Compound  Space group  Case  Method  Remark  Result  lab value
SnMg$_2$GeO$_6$  R3  keeping the Mg$_2$TiGeO$_6$ lattice  PBE  -  avg. NN distance r$_{NN}$ 1.948 Å; average nearest-neighbor distance at the 6-coordinate Sn site 2.072 Å  -
In2GaP3  P3m1  on the lattice of In2GaAs3  PBEsol  -  modulus of rigidity (Hill average) 33.26 GPa; E$_{Hill}$ 78.39 GPa; second-order elastic constant C$_{11}$ 87.85 GPa; second-order elastic constant C$_{12}$ 18.96 GPa; second-order elastic constant C$_{13}$ 13.35 GPa; second-order elastic constant C$_{33}$ 98.92 GPa  -
Bi$_4$SnTe$_7$  P$\bar{3}$m1  +1.5% biaxial strain parallel to (0001)  HSE06@PBE  doubtful: the step to a band edge, which was taken from another method's bands, may not hold here  calculated min. direct gap 0.457 eV  -
ordered Ge$_{0.5}$Si$_{0.5}$O$_2$  P6$_3$  -  PBE  -  lattice constant a 5.131 Å; lattice parameter c 8.950 Å; mass density 2.681 g/cm³; avg. NN distance r$_{NN}$ 1.646 Å; minimum first-shell distance around O 1.615 Å; distance from oxygen to the furthest atom in its first coordination sphere 1.752 Å  -
Al2SeS  P-6m2  +2.4% biaxial strain in the (0001) plane, other dimensions held  GW (G₀W₀@PBE)  -  calculated min. direct gap 3.096 eV  -
galena (PbS)  Fm-3m  -  r2SCAN  -  modulus of rigidity (Hill average) 33.53 GPa; E$_{Hill}$ 84.93 GPa; second-order elastic constant C$_{11}$ 146.3 GPa; second-order elastic constant C$_{12}$ 17.73 GPa; second-order elastic constant C$_{44}$ 21.01 GPa  shear modulus = 27.9 GPa (isotropic average of measured elastic constants), Young's modulus = 84 GPa (cubic, polycrystal, 293 K, isotropic average from single-crystal data), C11 = 127 GPa (galena, single crystal, 298 K), C12 = 29.8 GPa (galena, single crystal, 298 K), C44 = 24.8 GPa (galena, single crystal, 298 K)
zinc-blende CdTe  F-43m  at 2 GPa  GLLB-SC  -  hole conductivity effective mass (directional harmonic mean) 0.205 m0  CdTe (zincblende, F-43m) at ambient pressure: hole mass = 0.66 m_e (77 K)
SnGeSiN$_4$  Pm  +1.5% biaxial strain parallel to (100)  PBE  doubtful  hole conductivity effective mass (directional harmonic mean) 1.522 m0  -
TaNi  P4/nmm  at 7.5 GPa  PBEsol  -  average volume per atom 13.6 Å3/atom  -
AlBiO$_3$  I4/mcm  pressure: 16 GPa  HSE06@PBE  -  calculated E$_{gap}$ 2.70 eV  -
Ta4Co6RhCu  Cm, #8  -2.4% biaxial strain in the (100) plane  PBEsol  -  net magnetization 0.18 μB per atom  -
Al$_4$Cu$_3$Ni  P4/mmm  -1.5% biaxial strain parallel to (110)  PBEsol  -  mean density of states in a window of roughly ±0.2 eV centred on E$_F$ 0.215 states/eV per atom; strain energy 5.128 meV/atom; average in-plane normal stress (+ tensile, − compressive) -3.968 GPa  -
GaIn$_2$V  P4$_2$/mnm  -  PBE  -  formation energy per atom 0.03 eV per atom  -
V$_2$NbSi$_6$  C222  -  revTPSS  -  mean density of states in a window of roughly ±0.2 eV centred on E$_F$ 0.505 states/eV per atom  -
HfAl$_2$CaO$_6$  Imm2  +2.4% axial strain along [100] at fixed cross-section  HSE06@PBE  -  calculated min. direct gap 6.012 eV  -
Co$_3$Dy$_4$Ge$_{12}$  Pmm2  -  PBE  -  formation energy per atom -0.50 eV per atom  -
1T-tantalum ditelluride  P$\bar{3}$m1  -  r2SCAN+rVV10  doubtful: it includes the strain energy of another functional's geometry  energy per atom referenced to the C2/m structure 42.49 meV/atom  -
NbBiPb$_2$O$_6$  P4/mmm  -  WC  -  mean density of states in a window of roughly ±0.2 eV centred on E$_F$ 0.190 states/eV per atom  -
CrMoCN  P3m1  +2% biaxial strain in the (0001) plane  PBEsol  -  net magnetization 0.18 μB per atom  -
NbSn$_2$InO$_6$  P4/mmm  keeping the InPb$_2$NbO$_6$ lattice  PBE  -  calculated min. direct gap 1.399 eV  -
ZrHfCo$_4$Si$_4$  Cmmm  under uniaxial strain of +3% in the [010] direction  MACE-MPA-0 (machine-learned potential)  -  strain energy 6.521 meV/atom; uniaxial stress (tension positive) 5.174 GPa  -
Zr2N2O  C2/m  -  SevenNet-l3i5 (machine-learned potential)  -  formation energy per atom -2.02 eV per atom  -
ordered AlP$_{0.75}$As$_{0.25}$  Amm2  -  LDA  -  bulk elastic modulus 86 GPa  -
TaLi$_7$O$_6$  R3  under uniaxial strain of +3% in the [0001] direction  LDA  -  average strain perpendicular to the loading direction -0.826 %  -